Calculated properties

When triclinic AlY3La4O12 [No. 2] (+2.4% biaxial strain in the (100) plane) is calculated with GW (G₀W₀@HSE06), the calculated minimum direct band gap is 6.582 eV.
We ran r²SCAN on monoclinic InNaSc2Se4 [No. 10] and found that its calculated minimum direct band gap is 0.380 eV.
When tetragonal ZnLiBN2 [No. 119] is calculated with HSE, the calculated minimum direct band gap is 4.207 eV, the hole effective mass m_h* harmonically averaged over directions is 0.815 mₑ, the G_H is 30.65 GPa, the VRH Young's modulus is 83.33 GPa, the c11 is 136.7 GPa and the c12 is 52.49 GPa.
When triclinic GaAlAu2SSe3 [No. 1] (on the lattice of Ag2AlGaSSe3) is calculated with evGW0@r²SCAN, the calculated minimum direct band gap is 2.834 eV.
We ran HSE on rhombohedral Zn2Hg2CdS5 [No. 160] (at 4 GPa) and found that its calculated minimum direct band gap is 1.347 eV and its hole effective mass m_h* harmonically averaged over directions is 0.387 mₑ.
When monoclinic Ga2Al2S5Se [No. 5] is calculated with HSE, the calculated minimum direct band gap is 2.348 eV and the hole effective mass m_h* harmonically averaged over directions is 0.615 mₑ.
We ran HSE on orthorhombic ZnHgBeS3 [No. 44] and found that its calculated minimum direct band gap is 2.357 eV and its median optical transition energy is 7.182 eV.
In the lab, In2SrO4 (orthorhombic, Pnma) shows a band gap of 3.67 eV (powder, diffuse reflectance). When rhombohedral In2SrO4 [No. 166] is calculated with rev-vdW-DF2, the calculated minimum direct band gap is 0.892 eV.
We ran rev-vdW-DF2 on monoclinic BiAs2ScSe2Te4 [No. 6] and found that its calculated minimum direct band gap is 0.505 eV.
When monoclinic C6Br6 [No. 14] (on the lattice of C6Cl6) is calculated with HSE06+D3(BJ) (remark: doubtful: the cell isn't fully relaxed), the calculated minimum direct band gap is 3.621 eV.
Measurements on unstrained Cs2O (R-3m) find a smallest direct gap of 2.2 eV (powder, 4.2 K, optical absorption). When anti-CdCl2-type Cs2O [No. 166] (+3% biaxial strain in the (0001) plane) is calculated with PBE0@PBE, the calculated minimum direct band gap is 3.584 eV.
When elpasolite InNaCs2F6 is calculated with GGA-PBEsol, the calculated minimum direct band gap is 5.568 eV.
When trigonal GaAlN2 [No. 156] (+1.2% uniaxial strain along [0001]) is calculated with GW (G₀W₀@PBE), the calculated minimum direct band gap is 4.177 eV.
When Sb6TeO12 [R-3] is calculated with LDA, the calculated minimum direct band gap is 2.818 eV.
When orthorhombic NbPb2AlO6 [No. 38] is calculated with HSE06@PBE, the calculated minimum direct band gap is 2.973 eV.
When KSeO2F [P21/m] is calculated with HSE, the calculated minimum direct band gap is 4.807 eV.